Computed values

Ag5HgSn2 in Pm / PET-OMat-S (machine-learned potential) / enthalpy of formation: 0.0 eV/atom
NaLiV2O6 in C2/c / MACE-MPA-0 (machine-learned potential) / cell volume per atom: 15 Å3/atom [experiment: volume = 13.27 Å³/atom (diffraction)]
ordered WGe0.5Si0.5(11-20) in P-6m2, 7.8 Å film / DFT-PBE / workfunction: 4.4 eV
GaAl3Sb2As2 in Amm2, neutral Sb interstitial, 32-atom cell / WC / calculated energy separation between the highest filled and lowest empty states: 0.000 eV
TiSiC2 in P3m1 / HSEsol / calculated Eg^dir: 1.634 eV
TiN (titanium mononitride), (110)-oriented surface, 7.4 Å film / DFT-PBE / electronic density of states near the Fermi level (within about 0.2 eV): 0.508 states/eV per atom
Au in Fm-3m, (001) surface, 12.5 Å film / DFT-PBE / workfunction: 5.0 eV [experiment: work function = 5.47 eV (fcc, single crystal, (001) face)]
ZrTaC2 in P4/mmm, neutral C vacancy (next to 4 Ta and 2 Zr), under -1.6% of biaxial strain in the (001) plane, 32-atom cell, from the pure elements / SevenNet-0 (machine-learned potential) / formation energy: 1.3 eV